Computed values

La2FeIr4Ga3 [P-4m2]; optB86b-vdW (remark: not the ground state); magnetization M 0.3 μ_B/atom
Ti2NiZn5 [I4/mmm], -0.5% biaxial strain in the (110) plane; PET-OMat-S (machine-learned potential); volume per atom 14 Å³ per atom
SrPb3Po4 [Pm-3m]; PET-MAD-S 1.6 (machine-learned potential); volume per atom 38 Å³ per atom
Cs2Sr2PAs [P4mm], -2.25% biaxial strain parallel to (001), zero out-of-plane strain; r2SCAN meta-GGA; strain energy 6.537 meV per atom; average in-plane stress (σ_xx + σ_yy)/2 (tensile > 0) -1.125 GPa
hexagonal SrNiO3 [P63/mmc]; r2SCAN meta-GGA; computed E_g^dir 1.852 eV
lithium lanthanum selenide (LiLaSe2) [R-3m]; MACE-MPA-0+D3(BJ) (machine-learned potential) (remark: without LO-TO splitting); highest Γ-point phonon frequency 257 cm-1
Mn [Im-3m], pressure: 10 GPa; MS1; volume per atom 10 Å³ per atom; vs measured: Mn (I-43m) at ambient pressure: volume 12.20 Å³/atom (diffraction)
TaNb9 intermetallic [P4/mmm], +2% biaxial strain parallel to (001), zero out-of-plane strain; DFT-LDA (remark: doubtful: the k-mesh, or the interpolation on it, may be too coarse); density of electronic states g(E) within roughly 0.2 eV on either side of the Fermi level 1.684 states/eV per atom
Cd6S2SeTe3 [Cm], +2% biaxial strain in the (001) plane; evGW0@r2SCAN; computed bandgap energy 1.2 eV
In6N3As2Sb [Cm]; PET-MAD-S 1.6 (machine-learned potential); wavenumber of the lowest-lying optical phonon at the Brillouin zone centre (negative if imaginary) 39.14 cm-1
CrCoCuSn [P4/nmm]; DFT (PBEsol); volume per atom 14 Å³ per atom
palladium telluride (Pd8Te) [I4/mmm], +0.75% strain applied along the [110] axis; DFT (PBEsol); density of electronic states g(E) within roughly 0.2 eV on either side of the Fermi level 1.043 states/eV per atom; strain energy 0.104 meV per atom; uniaxial stress (+ tensile, − compressive) 0.349 GPa
scandium nickel boride (Sc2Ni6B) [Fm-3m], +0.8% strain applied along the [110] axis; r2SCAN meta-GGA; ρ 7.106 g/cm³; average distance from each atom to its closest neighbor 2.112 Å; minimum first-shell distance around Sc 2.633 Å; maximum first-shell bond length around scandium 2.677 Å; mean lateral strain ε_lat -0.432 %
radium nickel chloride (RaNiCl6) [R-3m]; r2SCAN meta-GGA; computed bandgap energy 0.2 eV
SbInO3 [Pnma], under +3.6% shear between [010] and [001]; WC; computed E_g^dir 1.782 eV
lead iron tantalum oxide (Pb2FeTaO6) [Pmm2], under uniaxial strain of +2% in the [001] direction, other dimensions fixed; mBEEF (remark: not the ground state); magnetization M 0.5 μ_B/atom
Li8SnGeO8 [Amm2]; r2SCAN meta-GGA; computed E_g^dir 3.938 eV
CsRbCu4Cl4I2 [Pm]; DFT-LDA (remark: doubtful: it includes the strain energy of another functional's geometry); formation energy per atom -1.0 eV/atom
lithium zirconium cobalt silicide (LiZrCoSi) [P-43m]; DFT (PBEsol); magnetization M 0.1 μ_B/atom
Sr2AsF [R-3m]; SevenNet-l3i5 (machine-learned potential); volume per atom 27 Å³ per atom
lanthanum mercury oxide (La3HgO) [Pm-3m]; r2SCAN meta-GGA; formation energy per atom -1.5 eV/atom
monoclinic Nb12WO33, biaxial ε_∥ = +0.5%, (100) plane; DFT (PBEsol); strain energy 0.370 meV per atom; average in-plane stress (σ_xx + σ_yy)/2 (tensile > 0) 0.985 GPa
C7H6N4Se [P-1]; rVV10 (remark: doubtful); conduction-band effective mass 4.87 m_e
Zr3Pt intermetallic [Cmcm]; PET-OMat-S (machine-learned potential); volume per atom 21 Å³ per atom